Computed values

PbGeO₂ in P4/nmm by LDA → calculated lowest direct band-gap energy E_dir 1.447 eV
delafossite silver indium oxide in R3̄m by HSE06@PBE → calculated lowest direct band-gap energy E_dir 2.546 eV [measured: smallest direct gap = 3.0 eV (3-layer polytype, powder, diffuse reflectance)]